Crystal  Space group  System  Theory  Result  experiment
ordered PdSe0.5S1.5  No. 4  -  DFT (PBEsol)  θ_D from elastic constants 251.2 K  -
chalcopyrite CdSnAs2  No. 122  Rh_{Sn}, sublattice concentration 1/8  HSE06 hybrid DFT  calculated widest band gap in the vicinity of the Fermi level 0.449 eV; calculated E_gap (HOMO-LUMO) 0.000 eV  undoped CdSnAs2 (I-42d): band gap 0.26 eV
Pt3Sn4  No. 12  (001)-oriented surface, 16.2 Å thick film  HSE12s  density of states within about 0.2 eV of the Fermi energy 0.364 states/eV per atom  -
In4GaTe5  Immm  (010) surface, 6.1 Å film  r2SCAN meta-GGA  average nearest-neighbour interatomic distance 2.963 angstrom; slab thickness d between the centres of the outermost atoms 3.586 angstrom; smallest interatomic separation 2.874 angstrom  -